With PBEsol, we obtain for VMn₂ in P6₃/mmc a formation energy per atom of -0.16 eV per atom.
Calculations on WN2 in Fd-3m (+4.5% uniaxial strain along [001]) with PBE (remark: doubtful) yield an average ε_∞ of 12.67 and an isotropically averaged refractive index n(λ → ∞) of 3.560.
Calculations on Ba₂TiNbO₆ in Fm3̄m with PBE yield a volumetric mass density of 6.266 g/cm³, an average nearest-neighbor distance ⟨d_NN⟩ of 2.207 Å, an a of 8.154 Å and a mean Ti-site bond distance (CN = 6) of 2.039 Å.
Calculations on Ni₆AlSn₂ in P6̄2m with PBE yield a DOS at the Fermi level of 0.618 states/eV per atom, a shear modulus (VRH average) of 42.39 GPa, a Young's modulus E in the Hill approximation of 115.6 GPa, an elastic stiffness constant C11 of 217.6 GPa, an elastic stiffness constant C12 of 125.3 GPa and an elastic stiffness constant C13 of 115.1 GPa.
With SevenNet-l3i5 (machine-learned potential), we obtain for ordered Cd₀.₅Zn₀.₅Te in R3̄m a formation energy per atom of -0.22 eV per atom.
With RPBE, we obtain for WC-type NbN in P6̄m2 (under biaxial strain of -4.5% in the (0001) plane) a N(E) within ~0.2 eV of E_F of 0.084 states/eV per atom, a strain energy of 109.7 meV per atom and an average in-plane stress (tensile positive) of -37.75 GPa.
With LDA, we obtain for MnP-type NiSi in Pnma (under biaxial strain of -1% in the (010) plane) (remark: doubtful: the k-mesh, or the interpolation on it, may be too coarse) a N(E) within ~0.2 eV of E_F of 0.240 states/eV per atom.
Calculations on MgSnO₃ in C2/m (with the lattice vectors of CdSnO₃) with PBEsol yield a computed smallest direct gap of 0.951 eV.
With PBEsol, we obtain for HfZrTiO6 in P3m1 a computed bandgap energy of 1.82 eV.
With LDA, we obtain for ordered Hf₀.₅Zr₀.₅SSe in P3m1 (under biaxial strain of -1.2% in the (0001) plane) an average volume per atom of 21.7 Å³/atom.
Calculations on GaIn2BN4 in Pm with PET-MAD-S 1.6 (machine-learned potential) yield an average volume per atom of 12.0 Å³/atom.
With PBE, we obtain for InGaAlN₃ in P3m1 (under biaxial strain of -0.75% in the (112̄0) plane) (remark: without LO-TO splitting) a highest optical phonon frequency at Γ of 635 cm^-1.
Calculations on ordered SrSn₀.₅Ge₀.₅F₄ in P4mm with rVV10 yield an average volume per atom of 15.4 Å³/atom.
Calculations on ordered Ge₀.₆₂₅Sn₀.₃₇₅ in P3m1 ([0001] axis strained uniaxially by -3.6%) with PBE0 (remark: doubtful: the step to a band edge, which was taken from another method's bands, may not hold here) yield a computed bandgap energy of 0.28 eV.
Calculations on ordered Zr₀.₅Ti₀.₅Si in Pmmn with SCAN yield a N(E) within ~0.2 eV of E_F of 0.378 states/eV per atom.
Calculations on RuNiSi₄ in P4/mmm (under biaxial strain of +1.5% in the (110) plane) with SevenNet-l3i5 (machine-learned potential) (remark: doubtful: it relaxed to a cell whose proportions differ from the given one's by over 8%) yield a strain energy of 2.359 meV per atom and an average in-plane stress (tensile positive) of 1.886 GPa.
As measured, unstrained HoBi (tetragonally distorted rock-salt, antiferromagnetic, Fm-3m) has an ordered moment of 10.3 μB (single crystal, for Ho, single-crystal neutron diffraction refinement). With PBE, we obtain for rock-salt HoBi (+3% [110]/[001] shear strain) a N(E) within ~0.2 eV of E_F of 8.905 states/eV per atom, an average v_F of 0.338 10⁵ m/s, a spin polarization P close to the Fermi level of -96.08 % and a maximum site-projected spin moment of 3.629 Bohr magnetons.
Experimentally, unstrained TiCu (P4/nmm) has a volume of 14.22 Å³/atom (diffraction). With PBE, we obtain for B11 TiCu ([100] axis strained uniaxially by +1.6%) an average volume per atom of 14.5 Å³/atom.
Calculations on Sr2ZrHfO6 in P4/mmm with r²SCAN yield a computed bandgap energy of 4.02 eV.
Calculations on CdSe in P6₃mc with r2SCAN+D4 yield an average volume per atom of 28.5 Å³/atom.
Calculations on AgGaSeTe in P4mm with r²SCAN yield an average v_F of 5.797 10⁵ m/s.
With PET-OMat-S (machine-learned potential), we obtain for NaLaSn₂S₆ in P4/mmm a shear modulus (VRH average) of 16.61 GPa, a Young's modulus E in the Hill approximation of 45.12 GPa, an elastic stiffness constant C11 of 70.02 GPa, an elastic stiffness constant C12 of 55.13 GPa, an elastic stiffness constant C13 of 32.40 GPa and an elastic stiffness constant C33 of 98.64 GPa.
With PET-OMAD-S (machine-learned potential), we obtain for Hf₇V in P6̄m2 (under biaxial strain of -2% in the (0001) plane) a strain energy of 8.246 meV per atom and an average in-plane stress (tensile positive) of -3.209 GPa.
Experiment gives In0.5Ga0.5N (alloy, wurtzite, P63mc) a band gap of 1.75 eV (film, 295 K, optical absorption). With GW (G0W0 from PBE), we obtain for ordered In₀.₅Ga₀.₅N in P3m1 a computed bandgap energy of 0.97 eV.
Calculations on InGa₂As₃ in P3m1 with optB88-vdW yield an average volume per atom of 26.1 Å³/atom.
Calculations on trigonal Se in P3₂21 ([112̄0] axis strained uniaxially by -0.75%) with revPBE+D3 yield a CBM effective mass of 0.12 m_e.
With PBE, we obtain for ordered Sn₀.₂₅Ge₀.₂₅Si₀.₅O₂ in C2 ([100] axis strained uniaxially by -1%) an a of 7.200 Å, a lattice constant b of 7.274 Å, a c of 7.363 Å, a volumetric mass density of 3.234 g/cm³, an average nearest-neighbor distance ⟨d_NN⟩ of 1.684 Å and a shortest O–neighbor distance in the first coordination shell of 1.647 Å.
In the lab, CaS (Fm-3m) at ambient pressure shows a band gap of 4.41 eV. Calculations on rock-salt CaS (external pressure of 3 GPa) with HSE06 yield a computed bandgap energy of 3.51 eV.
With PET-OMat-S (machine-learned potential), we obtain for MgCu₃O₄ in Amm2 an average volume per atom of 12.4 Å³/atom.
With MACE-MPA-0 (machine-learned potential), we obtain for ordered Cd₀.₅Zn₀.₅Sc₂O₄ in F4̄3m an aggregate compressional wave velocity V_P of 7.005 km/s, an isotropic aggregate V_S of 3.588 km/s and a Debye characteristic temperature from elastic data of 511.9 K.
With PBEsol, we obtain for AlYO₃ in P3m1 a Debye characteristic temperature from elastic data of 400.1 K.
Calculations on delafossite PdCoO₂ in R3̄m with PBE yield a N(E) within ~0.2 eV of E_F of 0.203 states/eV per atom and an average v_F of 4.264 10⁵ m/s.